crystal  space group  case  theory  remark  result  expt.
TiFeBiSrO6  #146  -  r²SCAN+U  -  net magnetic moment 0.0 μB/atom  -
ZnMg4Se5  #36  -  HSE06 hybrid DFT  -  calculated band gap 3.4 eV  -
SnCu8S6  #31  -  HSE06 hybrid DFT  -  net magnetic moment 0.0 μB/atom  -
TiSeBr  #11  (1 0 2) face  r²SCAN+rVV10  -  surface energy 0.3 J/m2  -
Pd3W  #139  pair: Pd W  a learned potential  -  cost of the cheapest exchange of two atoms by a learned potential, in cells that it relaxed and DFT didn't 0.01 eV; height of the lowest other order in the smallest cells, or in any if it lies clearly below the crystal, by a learned potential, in cells that it relaxed and DFT didn't -41 meV per atom  -
La11Y12SbO48  #8  -  r2SCAN meta-GGA  -  bulk modulus 137 GPa  -
In9Ir2Ba  #191  -  r²SCAN+rVV10  -  volume 24 Å³/atom  volume 24.16 Å³/atom (293 K, diffraction)
TmCoC2  Amm2  (100) surface  RPBE  -  adsorption energy of whole NH3 in RPBE -0.89 eV  -
Pd2MgSb  #225  -  r2SCAN meta-GGA  -  bulk modulus 118 GPa  -
Rb2Se2S  #36  (0 0 1) face  r²SCAN+rVV10  may be polar  surface energy 0.3 J/m2  -
Mo2Zr2C3  #12  -  r2SCAN meta-GGA  -  volume 13 Å³/atom  -
γ-magnesium orthosilicate  -  -  HSE06 hybrid DFT  -  calculated band gap 7.0 eV  Mg2SiO4 (forsterite, Pnma): optical gap 7.5 eV (single crystal, onset of absorption, possibly excitonic, band gap may be higher, optical transmission)